TaWAl₁₀ [P312] by PBE => atomic volume 16 Å³/atom
Pt₂InP [Pmn2₁] by rev-vdW-DF2 => atomic volume 17 Å³/atom
HfTa₂Nb₂C₅ [Imm2] by PBE => atomic volume 11 Å³/atom
TiVRe [Imma] by PBE => atomic volume 16 Å³/atom
LaTaO₄ [Cmc2₁] by MACE-MPA-0+D3(BJ) (machine-learned potential) => atomic volume 14 Å³/atom; vs experimental value: volume = 13.61 Å³/atom (diffraction)
BaSrNb2O6 [P4/mmm] by PBE => atomic volume 14 Å³/atom
bcc Sn by LDA => atomic volume 25 Å³/atom; vs experimental value: Sn (I41/amd): volume = 27.05 Å³/atom (diffraction)
TiVMoN3 [P3m1], at 6 GPa by PET-OMat-S (machine-learned potential) => atomic volume 9 Å³/atom
Yb3SnO [Pm-3m] by r2SCAN+rVV10 => atomic volume 21 Å³/atom; vs experimental value: volume = 22.63 Å³/atom (diffraction)
hcp Ru [P63/mmc], at 4 GPa by PBEsol => atomic volume 13 Å³/atom; vs experimental value: Ru (P63/mmc) at ambient pressure: volume = 13.55 Å³/atom (diffraction)
elpasolite Cs₂NaScBr₆ by PBE => atomic volume 36 Å³/atom
rock-salt AgCl [Fm-3m], +0.5% biaxial strain in the (001) plane by GFN1-xTB (tight binding) => atomic volume 22 Å³/atom; vs experimental value: unstrained AgCl (Fm-3m): volume = 21.33 Å³/atom (diffraction)
bcc Fe [Im3̄m], +1.2% uniaxial strain along [001] by PBEsol => atomic volume 11 Å³/atom; vs experimental value: unstrained Fe (Im-3m): volume = 11.84 Å³/atom (diffraction)
ordered AlAs₀.₅Sb₀.₅ [P4̄m2] by r2SCAN => atomic volume 26 Å³/atom
CuIn₂GeO₆ [P6̄m2], -1.2% biaxial strain in the (0001) plane by CHGNet 0.3.0 (machine-learned potential) => atomic volume 12 Å³/atom
AlSb [F-43m] by LDA => atomic volume 29 Å³/atom; vs experimental value: volume = 28.86 Å³/atom (diffraction)
IrCo [R3̄m], +0.8% uniaxial strain along [11-20] by LDA (remark: not the ground state) => atomic volume 12 Å³/atom
orthorhombic GeSe, -2.4% biaxial strain in the (100) plane by rev-vdW-DF2 => atomic volume 23 Å³/atom; vs experimental value: unstrained GeSe (Pnma): volume = 22.91 Å³/atom (diffraction)
TiNbRu2 [Fm-3m] by r2SCAN => atomic volume 15 Å³/atom
Co₂FeAl [P4/mmm] by EAM (force field) => atomic volume 12 Å³/atom
Ga2ScAlO6 [P1], +1% biaxial strain in the (100) plane by PBEsol => atomic volume 11 Å³/atom
Cd₂ZnTe₃ [Cm], Cm order by bond-order (force field) => atomic volume 32 Å³/atom
Sn₂NF₄Cl [Pmmm] by PBE+D3(BJ) => atomic volume 21 Å³/atom
ordered GeS₀.₅Se₀.₅ [Pmc2₁] by LDA => atomic volume 20 Å³/atom
PtNi₃Si₄ [Pm], +2.4% biaxial strain in the (010) plane by GFN1-xTB (tight binding) (remark: doubtful: it relaxed to a cell whose proportions differ from the given one's by over 8%) => atomic volume 15 Å³/atom
AlF₃ [Pm3̄m], -1% biaxial strain in the (001) plane by PBEsol => atomic volume 12 Å³/atom; vs experimental value: unstrained AlF3 (R-3c): volume = 10.90 Å³/atom (diffraction)
W2Co2CuAl3 [Pmmm], -0.75% biaxial strain in the (100) plane by EAM (force field) (remark: doubtful: it relaxed to a cell whose proportions differ from the given one's by over 8%) => atomic volume 15 Å³/atom
Mo2GaC MAX phase [P63/mmc], +2.4% biaxial strain in the (0001) plane by PBEsol => atomic volume 13 Å³/atom
CuIn₄GaS₈ [F4̄3m], +2% biaxial strain in the (111) plane by LDA => atomic volume 21 Å³/atom
wurtzite ZnSe [P63mc], +2.4% biaxial strain in the (10-10) plane by LDA => atomic volume 22 Å³/atom; vs experimental value: unstrained ZnSe (P63mc): volume = 22.39 Å³/atom (diffraction)
MnFeCo₂ [Imm2], +2.4% biaxial strain in the (001) plane by MEAM (force field) => atomic volume 12 Å³/atom
PbO [Fm3̄m] by PBEsol => atomic volume 17 Å³/atom; vs experimental value: PbO (P4/nmm): volume = 19.67 Å³/atom (182 K, diffraction)